Computed values

Q: What does DFT (PBE) give for Al6As4SbP [#8]?
A: The a-axis length is 7.071 angstrom, the b-axis lattice constant is 12.26 angstrom, the cell length c is 7.070 angstrom, the mass per unit volume is 3.529 g/cc, the mean NN distance is 2.462 angstrom and the cell angle beta (conventional cell) is 109.4 °.

Q: What does DFT (PBEsol) give for a (100) film of In2NP (about 8 Å thick (on the ordered crystal's own axes))?
A: The a-axis length is 5.332 angstrom, the b-axis lattice constant is 7.787 angstrom, the mean NN distance is 2.211 angstrom and the separation of the outermost nuclei along the surface normal is 6.708 angstrom.

Task: estimate the r2SCAN meta-GGA result for ordered CdS0.5Se0.25Te0.25 [#6].
Answer: a-axis length 7.068 angstrom, b-axis lattice constant 4.326 angstrom, cell length c 7.484 angstrom, mass per unit volume 5.228 g/cc, mean NN distance 2.598 angstrom and mean separation ⟨d⟩ between cadmium and its 4 closest neighbors 2.653 angstrom

Task: estimate the DFT (PBEsol) result for zinc silicon nitride (ZnSiN2) [#160].
Answer: a-axis length 3.058 angstrom, cell length c 15.49 angstrom, mass per unit volume 4.822 g/cc, mean NN distance 1.779 angstrom and separation of the closest pair of atoms 1.654 angstrom

Task: estimate the r2SCAN meta-GGA result for HgInGaSe4 [C2].
Answer: a-axis length 8.218 angstrom, b-axis lattice constant 11.40 angstrom, cell length c 5.812 angstrom, mass per unit volume 6.044 g/cc, mean NN distance 2.489 angstrom and mean separation ⟨d⟩ between indium and its 4 closest neighbors 2.613 angstrom

In experiments on PbTe (Fm-3m), a = 6.443 Å (cubic).
Q: What does DFT (PBE) give for rock-salt lead monotelluride?
A: The a-axis length is 6.554 angstrom.

Q: What does DFT (PBEsol) give for Si replacing Sb (Si_Sb) (site 2 of 2) in ordered InP0.25As0.25Sb0.5 [#8] (doped with 12.5% silicon, biaxially strained by +3% in the ordered crystal's own (001) plane)?
A: The a-axis length is 15.15 angstrom, the b-axis lattice constant is 4.552 angstrom, the cell length c is 7.369 angstrom, the average distance from the dopant site to its 4 nearest neighbors is 2.595 angstrom and the lattice volume change on a per-atom basis is -1.630 %.

Task: estimate the DFT (PBE) result for Pb replacing In (Pb_In) in chalcopyrite copper indium disulfide (1 out of 8).
Answer: a-axis length 5.603 angstrom, cell length c 11.31 angstrom, average distance from the dopant site to its 4 nearest neighbors 2.729 angstrom and lattice volume change on a per-atom basis 1.616 %

Q: What does DFT (PBE) give for Ga replacing Sn (Ga_Sn) in SnGe2Se2Te [#156] (1 out of 4)?
A: The a-axis length is 4.095 angstrom, the cell length c is 10.76 angstrom, the average distance from the dopant site to its 3 nearest neighbors is 2.808 angstrom and the lattice volume change on a per-atom basis is -2.153 %.

Task: estimate the DFT-LDA result for Sn substituting for In in Pd8In2Se [P4/mmm] (25% Sn).
Answer: a-axis length 3.975 angstrom, cell length c 10.83 angstrom, average distance from the dopant site to its 12 nearest neighbors 2.789 angstrom and lattice volume change on a per-atom basis 0.163 %

Q: What does PBE+D3(BJ) give for TiSnS4 [#12]?
A: The a-axis length is 12.68 angstrom, the b-axis lattice constant is 3.523 angstrom, the cell length c is 6.244 angstrom, the mass per unit volume is 3.989 g/cc, the mean NN distance is 2.467 angstrom and the cell angle beta (conventional cell) is 118.4 °.

Q: What does DFT-LDA give for ordered Si0.5Sn0.5 [#1]?
A: The a-axis length is 4.188 angstrom, the b-axis lattice constant is 7.246 angstrom and the cell length c is 7.296 angstrom.

Q: What does DFT (PBEsol) give for Zn replacing Ga (Zn_Ga) (next to 3 As and 1 P) in In2Ga4PAs5 [#25] (1 out of 8)?
A: The a-axis length is 4.063 angstrom, the b-axis lattice constant is 12.26 angstrom, the cell length c is 5.742 angstrom, the average distance from the dopant site to its 4 nearest neighbors is 2.413 angstrom and the lattice volume change on a per-atom basis is -0.408 %.

Q: What does PBE+D3(BJ) give for Hf2SSe3 [P3m1]?
A: The a-axis length is 3.688 angstrom and the cell length c is 23.96 angstrom.

Experimentally, HgS (F-43m) has a = 5.85 Å (zincblende, 300 K).
Task: estimate the DFT (PBEsol) result for metacinnabar (mercury(II) sulfide).
Answer: a-axis length 5.884 angstrom

Q: What does DFT (PBE) give for Al replacing Cd (Al_Cd) in orthorhombic dicadmium stannate (1 out of 8)?
A: The a-axis length is 5.565 angstrom, the b-axis lattice constant is 10.08 angstrom, the cell length c is 3.240 angstrom, the average distance from the dopant site to its 6 nearest neighbors is 2.066 angstrom and the lattice volume change on a per-atom basis is -1.763 %.

Experimentally, Ge (Fd-3m) has a = 5.65 Å (single crystal, 300 K) and a density of 5.32 g/cm³ (α).
Q: What does DFT (PBEsol) give for germanium (Ge)?
A: The a-axis length is 5.672 angstrom, the mass per unit volume is 5.288 g/cc, the mean NN distance is 2.456 angstrom and the mean separation ⟨d⟩ between germanium and its 4 closest neighbors is 2.456 angstrom.

Task: estimate the r2SCAN meta-GGA result for AgCuAl3 [P3m1].
Answer: a-axis length 4.221 angstrom and cell length c 5.202 angstrom

Task: estimate the DFT (PBEsol) result for Mg replacing Ga (Mg_Ga) in ordered Ga0.5Al0.5BN2 [#8] (1 out of 4).
Answer: a-axis length 10.53 angstrom, b-axis lattice constant 2.810 angstrom, cell length c 5.060 angstrom, average distance from the dopant site to its 4 nearest neighbors 1.938 angstrom and lattice volume change on a per-atom basis 0.432 %

Task: estimate the r2SCAN meta-GGA result for Zn substituting for Ga in In2GaTe2Se [P3m1] (1 in 4).
Answer: a-axis length 4.243 angstrom, cell length c 10.37 angstrom, average distance from the dopant site to its 6 nearest neighbors 2.851 angstrom and lattice volume change on a per-atom basis -1.136 %

Q: What does DFT (PBE) give for S substituting for N (next to 4 Al) in InGa3Al2N6 [P3m1] (1 in 18)?
A: The a-axis length is 3.286 angstrom, the cell length c is 16.12 angstrom, the average distance from the dopant site to its 4 nearest neighbors is 2.320 angstrom and the lattice volume change on a per-atom basis is 4.170 %.

As measured, Cr (Im-3m) has a = 2.884 Å (bcc, 298 K) and a density of 7200 kg/m³ (at STP).
Task: estimate the DFT (PBE) result for alpha-elemental chromium (remark: doubtful).
Answer: a-axis length 2.846 angstrom, mass per unit volume 7.492 g/cc, mean NN distance 2.465 angstrom and mean separation ⟨d⟩ between chromium and its 8 closest neighbors 2.465 angstrom

Q: What does DFT (PBEsol) give for HfSnO4 [#65]?
A: The a-axis length is 6.775 angstrom, the b-axis lattice constant is 6.827 angstrom, the cell length c is 3.198 angstrom, the mass per unit volume is 8.109 g/cc, the mean NN distance is 2.074 angstrom and the mean separation ⟨d⟩ between tin and its 6 closest neighbors is 2.080 angstrom.

Q: What does DFT (PBEsol) give for Ge replacing Al (Ge_Al) (next to 8 Al and 4 Ga) in ordered Ga0.5Al0.5 [#6] (1 out of 16)?
A: The a-axis length is 4.871 angstrom, the b-axis lattice constant is 3.040 angstrom, the cell length c is 9.429 angstrom, the average distance from the dopant site to its 12 nearest neighbors is 2.902 angstrom and the lattice volume change on a per-atom basis is 0.344 %.

Measurements on MoPt2Si3 (Pmc21) find a = 3.484, b = 9.151, c = 5.482 Å (293 K, diffraction, on the paper's own axes).
Q: What does DFT (PBEsol) give for MoPt2Si3 [#26]?
A: The a-axis length is 3.495 angstrom, the b-axis lattice constant is 9.150 angstrom and the cell length c is 5.471 angstrom.

Q: What does PBE+D3(BJ) give for BaZrTe6 [#38]?
A: The a-axis length is 4.309 angstrom, the b-axis lattice constant is 4.323 angstrom, the cell length c is 26.02 angstrom, the mass per unit volume is 6.811 g/cc, the mean NN distance is 3.085 angstrom and the mean interlayer distance is 13.01 angstrom.

Task: estimate the DFT (PBEsol) result for C replacing N (C_N) (next to 4 Y) in GaY2N3 [#156] (1 out of 12).
Answer: a-axis length 3.539 angstrom, cell length c 8.765 angstrom, average distance from the dopant site to its 4 nearest neighbors 2.304 angstrom and lattice volume change on a per-atom basis 0.806 %

Task: estimate the DFT (PBEsol) result for PdNi3Si4 [#6].
Answer: a-axis length 5.206 angstrom, b-axis lattice constant 3.393 angstrom, cell length c 5.668 angstrom and cell angle beta (conventional cell) 90.29 °

Task: estimate the DFT (PBEsol) result for Au replacing Pt (Au_Pt) (11-fold site) in diplatinum silicide (Pt2Si) [#157] (1 out of 18).
Answer: a-axis length 6.469 angstrom, cell length c 3.580 angstrom, average distance from the dopant site to its 11 nearest neighbors 2.813 angstrom and lattice volume change on a per-atom basis 0.590 %

Task: estimate the DFT (PBEsol) result for ScInYGaN4 [#10].
Answer: a-axis length 5.640 angstrom, b-axis lattice constant 3.205 angstrom and cell length c 5.661 angstrom

Q: What does DFT (PBE) give for anatase-type tin(IV) oxide?
A: The a-axis length is 4.056 angstrom and the cell length c is 10.38 angstrom.

Task: estimate the DFT (PBE) result for P replacing C (P_C) (3-fold site) in TiAl3C3 [#194] (1 out of 18).
Answer: a-axis length 3.338 angstrom, cell length c 16.47 angstrom, average distance from the dopant site to its 3 nearest neighbors 2.355 angstrom and lattice volume change on a per-atom basis 2.564 %